Simulation summary

At the MS2 level, BiPb$_{4}$Hf$_{4}$Sr$_{4}$As in P1, #1 (remark: doubtful: it includes the strain energy of another functional's geometry) shows a ΔH$_{f}$ of -0.36 eV/atom. According to PET-OMat-S (machine-learned potential), cotunnite-type CaH2 in Pnma has a ΔH$_{f}$ of -0.58 eV/atom. In experiments on CaH2 (Pnma), the formation enthalpy is -45.1 kcal/mol, or -0.652 eV/atom (orthorhombic, C29 type). At the DFT-LDA level, PdTiSi$_{2}$ in P2$_{1}$/m, #11 (remark: doubtful: it includes the strain energy of another functional's geometry) shows a ΔH$_{f}$ of -0.54 eV/atom. At the GGA-PBEsol level, AlGaBi$_{2}$Sb$_{4}$ in I-42m, #121 shows a ΔH$_{f}$ of 0.17 eV/atom. According to optB88-vdW, WMoNa$_{4}$O$_{8}$ in F-43m, #216 has a ΔH$_{f}$ of -2.42 eV/atom. According to rSCAN, CsRbSe3 in Cmc21 (remark: doubtful: it includes the strain energy of another functional's geometry) has a ΔH$_{f}$ of -0.92 eV/atom. According to WC, NbTaO$_{5}$ in P-1, #2 (remark: doubtful: it includes the strain energy of another functional's geometry) has a ΔH$_{f}$ of -2.95 eV/atom. At the GGA-PBEsol level, chalcopyrite AgAlSe2 in I-42d shows a ΔH$_{f}$ of -0.57 eV/atom. At the GGA-PBEsol level, barium nickel tetrafluoride (BaNiF$_{4}$) in Cmc2$_{1}$, #36 shows a ΔH$_{f}$ of -2.79 eV/atom. At the GGA-PBE level, L12 AuCu3 in Pm-3m shows a ΔH$_{f}$ of -0.04 eV/atom. In experiments on it, the formation enthalpy is -29 kJ/mol (320 K). According to GGA-PBE, Lu$_{2}$Si$_{3}$N$_{4}$O$_{3}$ in P-42$_{1}$m, #113 has a ΔH$_{f}$ of -2.00 eV/atom. According to PET-OMat-S (machine-learned potential), Pt$_{2}$TiZrSi$_{4}$ in Pm, #6 has a ΔH$_{f}$ of -0.55 eV/atom. At the GGA-PBEsol level, Al$_{2}$GaInSe$_{6}$ in R3, #146 shows a ΔH$_{f}$ of -0.61 eV/atom. According to GGA-PBE, TiHf$_{2}$N$_{3}$ in I4/mmm, #139 has a ΔH$_{f}$ of -1.67 eV/atom. According to r²SCAN, a sheet of ZrSnSe2Te2 in Pm (1 layer) (remark: doubtful: it includes the strain energy of another functional's geometry) has a ΔH$_{f}$ of -0.74 eV/atom. According to GGA-PBE, geikielite (magnesium titanium trioxide) in R-3, #148 (remark: doubtful: it includes the strain energy of another functional's geometry) has a ΔH$_{f}$ of -2.98 eV/atom. Measurements on it find a formation enthalpy of -1572.8 kJ/mol (geikelite, 298.15 K).